Computed values

## CdZn₂In₂O₆ (space group R3m), +1.5% biaxial strain in the (11-20) plane
HSE results
volume: 13.7 Å³/atom

## Ba₂Br₅ (space group Ibam), -1.5% biaxial strain in the (001) plane
HSE results
volume: 32.5 Å³/atom

## Ti₃Sb (space group Cmcm)
GGA-PBEsol results
volume: 17.1 Å³/atom
experimental value: Ti3Sb (Pm-3n): volume 17.76 Å³/atom (diffraction)

## Al₄GeAs₂Se (space group I4̄2m)
MACE-MPA-0+D3(BJ) (machine-learned potential) results
volume: 23.0 Å³/atom

## Al₆PAs₄Sb (space group P3m1)
HSE results
volume: 23.4 Å³/atom

## NaLiSeO4 (space group I-4)
MS-B86bl results
volume: 15.9 Å³/atom

## TaNb2Sn3Se6 (space group P-62m)
MACE-MPA-0 (machine-learned potential) results
volume: 24.2 Å³/atom

## Nb₄B₂SnSb (space group P6̄m2)
r²SCAN results
volume: 16.5 Å³/atom

## Cd4Te3S (space group P-43m)
SCAN+rVV10 results
volume: 31.9 Å³/atom

## Ti₄GeSi (space group I422)
DFT-LDA results
volume: 15.0 Å³/atom

## HfPdNiGa (space group F4̄3m)
vdW-DF2 results
volume: 16.6 Å³/atom

## Hf2TiTe6 (space group P-3m1)
HSE06+D3(BJ) results
volume: 26.8 Å³/atom

## In3Al5P6Sb2 (space group R3m)
PET-MAD-S 1.6 (machine-learned potential) results
volume: 24.4 Å³/atom

## Nb2CrCN2 (space group Pm)
PET-OMat-S (machine-learned potential) results
volume: 10.3 Å³/atom

## MoNiSi₂ (space group P4/nmm)
r²SCAN results
volume: 12.9 Å³/atom

## CuAgSn (space group P4/nmm)
GGA-PBEsol results
volume: 19.1 Å³/atom